Simulation summary

- full-Heusler MnFe2Si: DFT (PBE) magnetic moment 0.75 Bohr magnetons per atom [experimental value: saturation moment per atom 0.4625 μB (2 K, spontaneous magnetization)]
- MnBi (P63/mmc): DFT (PBE) magnetic moment 1.75 Bohr magnetons per atom [experimental value: saturation moment per atom 1.9 μB (low-temperature phase (LTP), low temperature, approximate, magnetometer)]
- monoclinic PdNi (C2/m), (100) surface, 12.8-Å-thick slab: DFT (PBEsol) magnetic moment 0.55 Bohr magnetons per atom
- hexagonal CrNi3 (P-6m2): r2SCAN meta-GGA magnetic moment 0.45 Bohr magnetons per atom